Calculated properties

Within revTPSS, PtPdSi₂ (platinum palladium silicide) (Pmc2₁) ([001] axis strained by +2%, remaining dimensions unchanged) is found to have a density of states N(E) averaged over approximately E_F ± 0.2 eV of 0.250 states/eV per atom.

Mo (molybdenum) was studied in GGA-PBE, where its density of states N(E) averaged over approximately E_F ± 0.2 eV equals 0.638 states/eV per atom, its average Fermi velocity equals 7.687 10⁵ m/s, its VRH shear modulus G equals 117.8 GPa, its E_Hill equals 306.8 GPa, its stiffness matrix element C11 equals 455.4 GPa and its stiffness matrix element C12 equals 159.6 GPa. In the lab, it shows a shear modulus of 125.6 GPa, a Young's modulus of 317 GPa (bcc, 294 K), a C11 of 463.7 GPa (bcc, 298 K) and a C12 of 161.6 GPa (298 K, ultrasonic pulse superposition).